{"formula": "C9H8MnO6", "sg": "#4", "xc": "r2SCAN+rVV10", "E_exf [meV/Å²]": 19.4, "E_exf [meV atom⁻¹]": 19, "single-layer ionisation potential [eV]": 4.10, "χ (monolayer) [eV]": 1.76}
{"formula": "InGaAs2", "sg": "#122", "case": "In_{Ga} defect, at the allowed chemical potentials that minimize its formation energy", "xc": "r2SCAN+rVV10 with HSE06 band edges", "formation energy in the 0 charge state with the Fermi level at the valence band maximum [eV]": 0.08}
{"formula": "Ga2TeSe4", "sg": "#87", "case": "Vac_{Ga} defect", "xc": "r2SCAN+rVV10 with HSE06 band edges", "remark": "further charges may be stable", "no-phonon line energy for electron trapping by the defect in charge state -2 [eV]": 1.45, "Franck–Condon relaxation energy on electron trapping by the -2 charge state [eV]": 0.12, "luminescence peak if a centre of charge -2 captures an electron radiatively [eV]": 1.33, "300 K emission peak width (FWHM) for capture of a CBM electron by the -2 charge state [eV]": 0.18}
{"formula": "CaCr(PO4)2(001) slab", "sg": "#12", "case": "top layer a half layer of Ca, then O", "xc": "r²SCAN", "m_loc of the uppermost Cr sites [μ_B]": 1.69}
{"formula": "TbErAg2Se4", "sg": "#35", "case": "F_{Se} defect, Wyckoff 4d, x = 0.2, y = 0, z = 0.72, most favourable chemical potentials for this defect", "xc": "r2SCAN with HSE06 band edges", "remark": "further charges may be stable", "formation energy ΔEf with the Fermi level at the center of the bandgap [eV]": 2.02}
{"formula": "Sr3P6O6N8", "sg": "#147", "case": "N_{i} defect, atomic chemical potentials pinned by the products of host decomposition", "xc": "r2SCAN with HSE06 band edges", "remark": "further charges may be stable", "formation energy ΔEf with the Fermi level at the center of the bandgap [eV]": 2.69}
{"formula": "Ni0.25Cu0.75Nb2O6", "sg": "#60", "case": "statistically disordered mixed crystal", "xc": "r2SCAN+U", "site-averaged size of the atomic-sphere spin moment on copper [μ_B]": 0.70, "site-averaged size of the atomic-sphere spin moment on nickel [μ_B]": 1.70}
{"formula": "Nb3As", "sg": "P42/n", "case": "(001) surface, ending in 2 Nb over NbAs", "xc": "r²SCAN", "mean tensile surface stress (τ11 + τ22)/2 [N/m]": 1.8}
{"formula": "ZrTiSi (50% Zr)", "sg": "#62", "case": "statistically disordered mixed crystal", "xc": "r²SCAN", "enthalpy of formation [eV atom⁻¹]": -0.85}
{"formula": "TaTcS4", "sg": "Pm", "xc": "r2SCAN+rVV10", "E_hull [meV atom⁻¹]": 0.0, "E_coh [eV atom⁻¹]": 5.60, "theoretical density [g/cm³]": 6.14, "formation energy per atom including spin-orbit coupling [eV atom⁻¹]": -1.048}
{"formula": "wurtzite GaN", "sg": "P63mc", "case": "P on N's site next to P on N's site", "xc": "HSE", "metastable (2+/+) defect level above the top of the valence band [eV]": 0.86, "metastable (2+/+) defect level below the bottom of the conduction band [eV]": 2.34, "metastable (+/0) defect level above the top of the valence band [eV]": 0.82, "metastable donor ionization energy (+/0) [eV]": 2.38}
{"formula": "La21Mn8C12Bi7", "sg": "Fm-3m", "case": "neutral Bi vacancy, site 4b at 0.5 0.5 0.5, Bi-rich", "xc": "r²SCAN", "formation enthalpy [eV]": 3.17}
{"formula": "m-ZrO2", "case": "Vac_{Zr}-Hf_{Zr} associate", "xc": "r²SCAN", "remark": "Hf_Zr–v_Zr can rearrange into a lower defect", "E_rel (lowest found at r = 4.56 Å, q = -4, zero at the nearest pair) [eV]": 0.09}
{"formula": "Sc(NH3)Br3", "sg": "P-1", "case": "(101) surface, ending in H over H and Br", "xc": "r2SCAN+rVV10", "γ_surf [J/m^2]": 0.13}
{"formula": "Zr6SiSb2(10-10) slab", "sg": "#189", "case": "top layer Zr, then Sb", "xc": "r²SCAN", "γ_surf [J/m^2]": 1.54}
{"formula": "Y6CrGe2S14", "sg": "P1", "case": "(001) surface, ending in S over S, Y, GeS, S, Y, YS, 2 S and Cr", "xc": "r²SCAN", "mean E_surf [J/m^2]": 0.63, "mean tensile surface stress averaged over in-plane directions [N/m]": 1.6}
{"formula": "Sc2SbTe", "sg": "P4/mmm", "case": "(100) surface, ending in half a plane of ScTe over ScSb", "xc": "r2SCAN+rVV10", "electron work function [eV]": 3.40}
{"formula": "LaZnPO", "sg": "#129", "case": "La_{Zn} defect", "xc": "HSE", "remark": "further charges may be stable", "(+/0) defect level above the top of the valence band [eV]": 1.43, "donor ionization energy (+/0) [eV]": 0.00}
{"formula": "Na4AgF5", "sg": "Immm", "case": "interstitial Na", "xc": "HSE", "remark": "further charges may be stable", "(+/0) defect level above the top of the valence band [eV]": 2.97, "donor ionization energy (+/0) [eV]": 0.71}
{"formula": "SrCu2GeS4", "sg": "#154", "case": "N_{S} defect, Wyckoff 6c, x = 0.1, y = 0.77, z = 0.5", "xc": "HSE", "acceptor ionization energy (0/−) [eV]": 0.50, "(0/−) defect level below the bottom of the conduction band [eV]": 1.89}
{"formula": "GaAl3Sb4", "sg": "#215", "case": "Al/Ga site exchange, charge: 0", "xc": "r2SCAN+rVV10", "formation energy of a close antisite pair [eV]": -0.01}
{"formula": "AmSb", "sg": "Fm-3m", "case": "(111) surface, ending in half a plane of Am over Sb", "xc": "r2SCAN+rVV10", "γ_surf [J/m^2]": 1.35}
{"formula": "Ag4P2S7(110) slab", "sg": "#15", "case": "top layer S, then Ag and 2 S, from the bulk band edges", "xc": "HSE", "ionization energy [eV]": 6.48}
{"formula": "rocksalt NbC", "case": "dilute limit of Cu doping", "xc": "r²SCAN", "remark": "it replaces C", "dissolution enthalpy under solute-saturated conditions [eV]": 2.64, "volume difference relative to the pure host [Å³ per solute atom]": 8.4, "strongest solute–vacancy binding energy among neighboring sites [eV]": -0.25}
{"formula": "NbO2", "sg": "#12", "xc": "r²SCAN", "average volume per atom [Å³/atom]": 13.5, "expt.": "NbO2 (I41/a): volume = 11.72 Å³/atom (diffraction)"}
{"formula": "KCa4(BO3)3", "sg": "#40", "case": "Vac_{K} defect, at the allowed chemical potentials that minimize its formation energy", "xc": "r2SCAN with HSE06 band edges", "remark": "further charges may be stable", "formation energy in the -1 charge state with the Fermi level at the valence band maximum [eV]": 2.22}
{"formula": "TlIn3S5(100) slab", "sg": "#12", "case": "top layer TlS, then In, from the bulk band edges", "xc": "r²SCAN", "ionization energy [eV]": 6.25}
{"formula": "V3Cr3Ga2(11-20) slab", "sg": "#155", "case": "top layer V, then Cr", "xc": "r²SCAN", "electron work function [eV]": 3.70}
{"formula": "stoiberite (Cu5V2O10)", "case": "(10-2) surface plane, top layer Cu, then O", "xc": "r²SCAN", "outward shift δz of outer Cu atoms with respect to mid-slab [Å]": -0.54}
{"formula": "Ba4CaS5(10-14) slab", "sg": "#166", "case": "top layer a half layer of CaS, then Ba", "xc": "r2SCAN+rVV10", "height of occupied surface states above the valence-band maximum (VBM) [eV]": 0.37, "mean tensile surface stress (τ11 + τ22)/2 [N/m]": -0.2}
{"formula": "Si5O(PO4)6", "sg": "#148", "case": "F_{O} defect, Wyck. 18f, x/a = 0.06, y/b = 0.21, z/c = 0.96", "xc": "DD-RSH-CAM", "(+/−) defect level above the top of the valence band [eV]": 7.00, "(+/−) defect level below the bottom of the conduction band [eV]": 3.92}
{"formula": "Y5GeSn3", "sg": "#64", "case": "statistically disordered mixed crystal", "xc": "r²SCAN", "remark": "The cell didn't keep the structure that is given, since it was strained by 4%, so its values are those of a distorted form", "average volume per atom [Å³/atom]": 27.4}